Task: estimate the r2SCAN+U result for pyroxmangite (manganese metasilicate).
Answer: shear modulus 47 GPa and Young's modulus 122 GPa

Task: estimate the r2SCAN+rVV10 result for Sr2Mg3HgBi4 (C2/m, monoclinic).
Answer: shear modulus 22 GPa and Young's modulus 56 GPa

Task: estimate the DFT (r2SCAN) result for LaNi3Tc4O12 (Im-3).
Answer: shear modulus 88 GPa and Young's modulus 232 GPa

Q: What does r2SCAN+rVV10 give for Ba5Sb4 (Cmce, orthorhombic)?
A: The shear modulus is 16 GPa and the Young's modulus is 40 GPa.

Q: What does DFT-PBEsol give for Zr6Co2C5N (Pmmm, orthorhombic)?
A: The shear modulus is 141 GPa and the Young's modulus is 349 GPa.

Q: What does r2SCAN+U+rVV10 give for MgFe2Si4O12 (P-1)?
A: The shear modulus is 34 GPa and the Young's modulus is 89 GPa.

Task: estimate the r2SCAN+U result for Fe3CrO6 (Cm).
Answer: shear modulus 62 GPa and Young's modulus 164 GPa

Q: What does r2SCAN+U give for Fe2In3GaO9 (Cmcm, orthorhombic)?
A: The shear modulus is 77 GPa and the Young's modulus is 204 GPa.

Q: What does DFT (r2SCAN) give for Ba4Mn2Hf2O11 (P42/mmc)?
A: The shear modulus is 88 GPa and the Young's modulus is 219 GPa.

Task: estimate the DFT (r2SCAN) result for AlB2O4(OH) (P21/c, monoclinic).
Answer: shear modulus 137 GPa and Young's modulus 330 GPa

Task: estimate the r2SCAN+rVV10 result for ZnSn3Sb2 (I-4m2, tetragonal).
Answer: shear modulus 26 GPa and Young's modulus 66 GPa

Q: What does DFT (r2SCAN) give for MgSiO3 (C2/m)?
A: The shear modulus is 92 GPa and the Young's modulus is 227 GPa.
Experiment gives MgSiO3 (bridgmanite, Pnma) a shear modulus of 184.2 GPa. Experiment gives MgSiO3 (phase not stated) a Young's modulus of 90 GPa (ceramic).

Task: estimate the DFT (r2SCAN) result for Sc7HfO4N4 (R-3m, rhombohedral).
Answer: shear modulus 144 GPa and Young's modulus 349 GPa

Q: What does DFT (r2SCAN) give for Fe3Si (Pm-3n)?
A: The shear modulus is 103 GPa and the Young's modulus is 259 GPa.
In the lab, Fe3Si (Fm-3m) shows a shear modulus of 88 GPa (experimental value quoted from Rausch and Kayser) and a Young's modulus of 203.07 GPa.

Task: estimate the DFT (r2SCAN) result for ZrTcZn4 (F-43m, cubic).
Answer: shear modulus 93 GPa and Young's modulus 233 GPa

Q: What does DFT (r2SCAN) give for La12Fe6Sn (Im-3, cubic)?
A: The shear modulus is 14 GPa and the Young's modulus is 37 GPa.

Task: estimate the DFT (r2SCAN) result for strontium lanthanum aluminate (I4mm, tetragonal).
Answer: shear modulus 90 GPa and Young's modulus 228 GPa

Task: estimate the DFT (r2SCAN) result for LiMn2Ga (F-43m).
Answer: shear modulus 52 GPa and Young's modulus 124 GPa

Q: What does r2SCAN+rVV10 give for Tl2Se3 (R-3m)?
A: The shear modulus is 11 GPa and the Young's modulus is 31 GPa.

Task: estimate the DFT (r2SCAN) result for Sr3Ti2VN6 (P4/nmm).
Answer: shear modulus 52 GPa and Young's modulus 137 GPa

Task: estimate the DFT (r2SCAN) result for Sc3Zr2Co4Pd6Al5 (I-4m2, tetragonal).
Answer: shear modulus 58 GPa and Young's modulus 152 GPa

Q: What does DFT (r2SCAN) give for AlNb2N3 (P63/mmc, hexagonal)?
A: The shear modulus is 235 GPa and the Young's modulus is 565 GPa.

Task: estimate the r2SCAN+U+rVV10 result for PbMnGeO4 (Pnma).
Answer: shear modulus 28 GPa and Young's modulus 75 GPa

Task: estimate the r2SCAN+U result for Sr2Fe2O5 (Ima2, orthorhombic).
Answer: shear modulus 57 GPa and Young's modulus 149 GPa

Q: What does DFT (r2SCAN) give for BaZnGe (P63/mmc, hexagonal)?
A: The shear modulus is 33 GPa and the Young's modulus is 80 GPa.

Q: What does DFT (r2SCAN) give for Mn2FeOs (P4/mmm, tetragonal)?
A: The shear modulus is 75 GPa and the Young's modulus is 193 GPa.

Q: What does DFT (r2SCAN) give for thulium(III) sulfide (P63/mcm, hexagonal)?
A: The shear modulus is 30 GPa and the Young's modulus is 68 GPa.

Task: estimate the DFT (r2SCAN) result for KFeSe2 (C2/c).
Answer: shear modulus 11 GPa and Young's modulus 30 GPa

Task: estimate the r2SCAN+rVV10 result for MnP-type ruthenium monophosphide.
Answer: shear modulus 105 GPa and Young's modulus 271 GPa

Q: What does DFT (r2SCAN) give for chalcopyrite magnesium germanium phosphide?
A: The shear modulus is 35 GPa and the Young's modulus is 90 GPa.

Task: estimate the r2SCAN+rVV10 result for KCrSb (P4/nmm, tetragonal).
Answer: shear modulus 14 GPa and Young's modulus 35 GPa

Task: estimate the DFT (r2SCAN) result for Ta3VMn8 (P3m1, trigonal).
Answer: shear modulus 107 GPa and Young's modulus 249 GPa